First-principles data

Calculations on BaSrAu2P2 (I-4m2) (1 + 1 superlattice) with PBEsol yield a V/N of 23.6 Å^3/atom.

As measured, RhPb2 (I4/mcm) has a volume of 21.64 Å³/atom (diffraction). With r2SCAN, we obtain for orthorhombic RhPb2 (Cmce, #64) a V/N of 23.3 Å^3/atom.

With HSE12s, we obtain for AuIn2 (P63/mmc) a near-Fermi-level density of states (DOS, window half-width ≈ 0.4 eV) of 0.291 states/eV per atom.

With PBEsol, we obtain for tetragonal WBO4 (I-4, #82) a near-Fermi-level density of states (DOS, window half-width ≈ 0.4 eV) of 0.409 states/eV per atom.

Calculations on orthorhombic Ru4SiGe (Pmc2_1, #26) (1/1 superlattice) with MACE-MPA-0 (machine-learned potential) yield a VRH shear modulus G of 98.92 GPa, a Hill Young's modulus EH of 266.8 GPa, a frequency of the highest optical mode at Γ in the computed cell of 335.7 cm-1, a Hill-averaged Poisson ratio of 0.349, an aggregate compressional wave velocity VP of 6.439 km/s and a shear sound speed (polycrystalline) of 3.104 km/s.

Calculations on triclinic In2H2SeS (P-1, #2) (2/2 superlattice) with rSCAN (remark: doubtful: it includes the strain energy of another functional's geometry) yield a heat of formation of -0.46 eV per atom.

With PBEsol+DMFT, we obtain for hexagonal MnCdSe2 (P-6m2, #187) (2/2 superlattice) (remark: not the ground state) a maximum dynamically screened moment of a d shell in the paramagnetic state of 4.752 Bohr magnetons and a largest instantaneous d-electron local moment of 4.778 Bohr magnetons.

Calculations on trigonal Cd2SeS (P3m1, #156) (1/1 superlattice) with PBEsol yield a VRH shear modulus G of 15.94 GPa, a Hill Young's modulus EH of 43.70 GPa, a Hill-averaged Poisson ratio of 0.371, an aggregate compressional wave velocity VP of 3.841 km/s, a shear sound speed (polycrystalline) of 1.740 km/s and a Debye characteristic temperature from elastic data of 195.9 K.

Calculations on orthorhombic MgCdZnHgSe4 (Pmm2, #25) (1/1 superlattice) with PET-OMAD-S (machine-learned potential) yield a bulk modulus of 52 GPa.

With HSE06+D3, we obtain for a 2D slab of GaTeSiAs (remark: doubtful) an EA of 3.88 eV.

With SevenNet-0 (machine-learned potential), we obtain for orthorhombic Ba2CrWNi2As4 (C222, #21) (1/1 superlattice) a VRH shear modulus G of 18.99 GPa, a Hill Young's modulus EH of 51.54 GPa, a Hill-averaged Poisson ratio of 0.357, an aggregate compressional wave velocity VP of 3.448 km/s, a shear sound speed (polycrystalline) of 1.625 km/s and a Debye characteristic temperature from elastic data of 196.1 K.

With MN12-L, we obtain for tetragonal Zr4CoIr (I422, #97) a calculated VBM–CBM gap of 0.00 eV.

With r2SCAN, we obtain for BaEuZn4Si3Ge (Cm) (2 + 2 superlattice) a V/N of 19.6 Å^3/atom.

With PBEsol, we obtain for orthorhombic ZrPdPtSiGe (C222, #21) (2/2 superlattice) a near-Fermi-level density of states (DOS, window half-width ≈ 0.4 eV) of 0.544 states/eV per atom.

Calculations on trigonal U2CuAuSn2 (P-3m1, #164) (2/2 superlattice) with MACE-MPA-0 (machine-learned potential) yield a bulk modulus of 103 GPa.

Experimentally, MgSiN2 (Pna21) has a band gap of 5.6 eV (X-ray emission and absorption). Calculations on monoclinic MgSiN2 (Cm, #8) with HSE06 yield a calculated VBM–CBM gap of 3.77 eV.